Computed values

compound & symmetry & case & method & result & lab value \\
\hline
ordered Mg₀.₅Hg₀.₅Te & #160 & - & HSEsol & theoretical band gap 0.98 eV & - \\
niobium nickel silicide (Nb₄₈NiSi₁₅) & #1 & (110) slab, spin polarization neglected & r²SCAN & surface energy 2.20 J/m² & - \\
Hf2ON2 & P1 & - & r²SCAN & density 10.49 g/cm³; energy above competing phases -3 meV/atom; cohesive energy 7.50 eV/atom & - \\
iron hafnium selenide (Fe₈HfSe₁₅) & #1 & (010) slab & r²SCAN & surface energy 0.24 J/m² & - \\
calcium selenide (Ca₄Se₃) & #166 & - & optB86b-vdW & formation energy -1.77 eV per atom & - \\
ZrTa3C4 & I4/mmm & dilute N solute & r²SCAN & heat of solution of N on C's site -1.68 eV; heat of solution of N on C's site at saturation 0.39 eV; change of volume by one atom of N on C's site -0.7 Å³ & - \\
yttrium germanide (Y₅Ge₆) & #65 & (131) slab & r²SCAN & work function 3.80 eV & - \\
CdGaSbS & Pca21 & - & r2SCAN+rVV10 & density 5.25 g/cm³; energy above competing phases 28 meV/atom; cohesive energy 3.03 eV/atom & - \\
Ba2AgO2Br2 & I4/mmm & - & r2SCAN+rVV10 & elongation of the equilibrium shape 1; flatness of the equilibrium shape 2.77; share of the equilibrium shape on its main form of face 57 %; mean surface energy of the equilibrium shape 0.44 J/m²; formation energy of a 5 nm particle -2.015 eV per atom; sphericity of the equilibrium shape 0.77 & - \\
Y-Sc-Ni compound YSc₃Ni₄ & #11 & - & r²SCAN & bulk modulus 94 GPa & - \\
V2Cr2C3 & C2/m & (31-1) surface & r²SCAN & surface energy 1.73 J/m² & - \\
BiTa₂O₆F & #74 & - & r2SCAN+rVV10 & volume 14.2 Å³ per atom & - \\
24R-SiC & R3m & Ga on Si's site & the study of a defect (r2SCAN, against HSE06's band edges) & defect's formation energy in mid-gap, under the growth that favours it 1.45 eV & - \\
palladium lead antimonide (Pd₄PbSb₃) & #187 & (101̄1) slab & r²SCAN & surface energy 0.79 J/m² & - \\
MgHfN2 & I41/amd & - & HSE06 & theoretical band gap 1.79 eV & - \\
zinc-blende CdSe & F-43m & (001) surface & r²SCAN & ionization potential 5.82 eV & CdSe (P63mc): ionisation energy 6.62 eV (photoemission) \\
niobium molybdenum gallium carbide (Nb₂MoGaC₂) & #194 & neutral Va_Ga & r²SCAN & change of the net moment by a vacancy 0.00 μB & - \\
Sr-Pd-Zn compound Sr₄Pd₅Zn₃ & #187 & - & r²SCAN & volume 23.9 Å³ per atom & - \\
CaSnGeO₅ & #2 & - & r²SCAN & shear modulus 56 GPa; Young's modulus 146 GPa & - \\
rubidium lead oxide (Rb₂PbO₂) & #2 & start: r²SCAN & G₀W₀@r2SCAN & least direct gap by G0W0 from r2SCAN 3.50 eV; excess of the least direct gap over the band gap by G0W0 from r2SCAN 0.00 eV & - \\
rubidium mercury arsenide (RbHgAs) & #194 & (112̄0) slab & r²SCAN & surface energy 0.33 J/m² & - \\
Fe2CoAl & Immm & - & r²SCAN & largest atomic moment 2.70 μB; magnetisation 1.58 T; size of the spin polarisation at Fermi level 40 %; lead of parallel spins over the best other order 97 meV per magnetic atom & - \\
niobium sulfide (Nb₃S₄) & #176 & (112̄0) slab & r²SCAN & work function 4.72 eV & - \\
Pd5InAl2 & Cmmm & - & r²SCAN & bulk modulus 160 GPa & - \\
Ni-Pd compound Ni₂Pd₁₃ & #2 & - & r²SCAN & theoretical band gap 0.00 eV & - \\
lead yttrium nitride (PbY₃N₂) & #194 & - & r²SCAN & shear modulus 72 GPa; Young's modulus 177 GPa & - \\
(112̄2)-oriented TaMn₂ Laves phase surface & - & - & r²SCAN & surface energy 2.52 J/m² & - \\
copper platinum selenide (CuPt₂Se₄) & #227 & - & r2SCAN+rVV10 & formation energy -0.34 eV per atom & - \\
zirconium cadmium oxide (Zr₃CdO) & #63 & (021) slab & r²SCAN & surface energy 1.58 J/m² & - \\
samarium hafnium fluoride (SmHfF₇) & #4 & - & r²SCAN & volume 16.0 Å³ per atom & - \\
La-Y-Ag compound LaY₅Ag₄ & #123 & - & r²SCAN & bulk modulus 55 GPa & - \\
Fe-Co compound Fe₆Co & #166 & - & r²SCAN & volume 11.5 Å³ per atom & - \\